DFT results

When pyrochlore yttrium dititanate (space group Fd-3m, No. 227) is calculated with optB86b-vdW, the unit-cell edge length a is 10.100 angstrom. As measured, Y2Ti2O7 (Fd-3m) has a = 10.09 Å (pyrochlore, X-ray diffraction). When geikielite (MgTiO3) (space group R-3) (on the r2SCAN structure) is calculated with B3LYP, the calculated Eg^dir is 5.58 eV. In the lab, MgTiO3 (R-3) shows a band gap of 3.7 eV (geikielite). When α-zirconium is calculated with HSE06 hybrid DFT, the unit-cell edge length a is 3.249 angstrom and the c-axis length is 5.139 angstrom. As measured, it has a = 3.231, c = 5.148 Å. We ran PBE+D3 on Ti2GaN (space group P63/mmc) and found that its elastic constant C33 is 307 GPa, its elastic constant C44 is 133 GPa and its elastic constant C66 is 120 GPa. When paramelaconite (Cu4O3) is calculated with BLYP, the enthalpy of formation is -0.6 eV/atom. We ran r2SCAN+D4 on cubic iron(II) chromite (space group Fd-3m, No. 227) (remark: in its own antiferromagnetic order) and found that its magnetization M is 0.0 Bohr magnetons per atom. As measured, it has a saturation moment per atom of 0.12 μB (spinel, 4 K). We ran rVV10 on Ca3Cr2Si3O12 (space group Ia-3d) and found that its enthalpy of formation is -2.9 eV/atom. When it is measured, the formation enthalpy is -6034.6 kJ/mol, or -3.1272 eV/atom (uvarovite, 298 K). When hexagonal W5B21 (space group P63/m, No. 176) is calculated with HSE06+D3, the enthalpy of formation is -0.2 eV/atom. When wulfenite (lead(II) molybdate) is calculated with r2SCANh (remark: the highest polar mode's), the TO phonon frequency at Γ is 778 1/cm. We ran DFT (PBE) on monoclinic rubidium tetrachloroaurate(III) (space group C2/c, No. 15) and found that its unit-cell edge length a is 12.718 angstrom, its lattice constant b is 6.071 angstrom, its c-axis length is 10.412 angstrom and its beta is 102.04 deg. When it is measured, b = 5.902 Å (crystal structure determination, on the paper's own axes). We ran vdW-DF-cx on CuAs2O4 (space group P42/mbc) and found that its enthalpy of formation is -1.0 eV/atom. When monoclinic antimony telluride iodide (space group C2/m, No. 12) (structure relaxed with r2SCAN+rVV10) is calculated with QSGW, the calculated energy gap is 1.6 eV. In the lab, SbTeI (phase not stated) shows an optical gap of 1.28 eV (in the basal plane, light polarised E perpendicular to c). We ran optB88-vdW on spinel cadmium thiochromite and found that its magnetization M is 0.9 Bohr magnetons per atom. Measurements on CdCr2S4 (Fd-3m) find a saturation moment per atom of 0.86 μB (spinel). We ran PBE+D3 on tetragonal trinickel phosphide and found that its enthalpy of formation is -0.5 eV/atom. In experiments on Ni3P (I-4), the formation enthalpy is -220.1 kJ/mol, or -0.5703 eV/atom (tetragonal, 298 K). We ran r2SCAN meta-GGA on cubic ammonium chloride (space group P-43m, No. 215) and found that its compression modulus is 26 GPa. When NH4Cl (solid, Pm-3m) is measured, the bulk modulus is 17 GPa (single crystal, 250 K, single-crystal elastic constants). We ran G0W0@HSE06 on diamond (carbon) (single point on the r2SCAN geometry) and found that its calculated Eg^dir is 7.92 eV. In the lab, it shows a smallest direct gap of 7.4 eV (diamond, 300 K). We ran vdW-DF3-opt2 on monoclinic K3SmAs2S8 (space group C2/c, No. 15) (remark: 4f levels left out) and found that its calculated energy gap is 1.5 eV. Experimentally, it has a band gap of 2.2 eV (UV/vis/NIR spectroscopy). When cubic sodium chlorate is calculated with PET-OMat, Reuss's bound at 300 K, on a structure that the potential relaxed and DFT didn't, the compression modulus is 17 GPa. In experiments on NaClO3 (P213), the bulk modulus is 25.58 GPa (cubic, 298 K, adiabatic, from single-crystal constants, ultrasonic pulse). When hexagonal lithium iodate is calculated with r2SCAN+D4, the mean atomic volume is 13 A^3/atom. Experimentally, LiIO3 (P63) has a volume of 13.44 Å³/atom (diffraction). When HoAu2 (space group I4/mmm) is calculated with optB88-vdW, the mean atomic volume is 21 A^3/atom. As measured, it has a volume of 20.15 Å³/atom (diffraction). When beta-NaFeO2-type lithium selenogallate is calculated with MS2, the mean atomic volume is 23 A^3/atom. Measurements on it find a volume of 22.98 Å³/atom (diffraction). When KTA (KTA) is calculated with revPBE, the enthalpy of formation is -2.0 eV/atom. We ran r2SCAN meta-GGA on KF (space group Fm-3m) and found that its mean atomic volume is 19 A^3/atom. As measured, it has a volume of 19.11 Å³/atom (diffraction). We ran r2SCAN+D4 on rock-salt NaCl (space group Fm-3m, No. 225) (remark: without LO-TO splitting) and found that its top zone-centre optical mode is 178 1/cm. As measured, NaCl (Fm-3m) has a highest zone-centre phonon of 164 cm⁻¹ (film, far-infrared transmission). When tetragonal CsAuI3 perovskite (space group I4/mmm, No. 139) is calculated with r2SCAN+rVV10, the unit-cell edge length a is 8.216 angstrom and the c-axis length is 11.992 angstrom. Measurements on it find a = 8.284, c = 12.092 Å (tetragonal distorted perovskite, powder X-ray diffraction). When orthorhombic palladium(II) iodate (space group Pbca, No. 61) is calculated with DFT (PBE), the unit-cell edge length a is 6.520 angstrom, the lattice constant b is 6.644 angstrom and the c-axis length is 14.518 angstrom. In the lab, it shows a = 5.839, b = 6.037, c = 15.071 Å (293 K, diffraction, on the paper's own axes). We ran r2SCAN+rVV10 on tetragonal thallium gallium ditelluride (space group I4/mcm, No. 140) and found that its mean atomic volume is 31 A^3/atom. Experiment gives it a volume of 30.48 Å³/atom (diffraction). When Na2SrGeS4 (space group R3c) is calculated with RPBE, the mean atomic volume is 25 A^3/atom. As measured, it has a volume of 23.15 Å³/atom (296 K, diffraction). We ran OFR2 on filled skutterudite PrRu4P12 and found that its elastic constant C33 is 312 GPa, its elastic constant C44 is 107 GPa and its elastic constant C66 is 107 GPa. We ran revTPSS on Mn2Al3Si3O11(OH)3 (space group P21/m) and found that its mean atomic volume is 9 A^3/atom. In experiments on it, the volume is 9.33 Å³/atom (diffraction). When alpha-uranium disilicide is calculated with r2SCAN meta-GGA, the cohesive energy E_coh is 5.38 eV/atom. We ran optB88-vdW on tetragonal dilithium tetraborate (space group I41cd, No. 110) and found that its enthalpy of formation is -2.6 eV/atom. In the lab, it shows a formation enthalpy of -804 kcal/mol, or -2.68 eV/atom (298 K).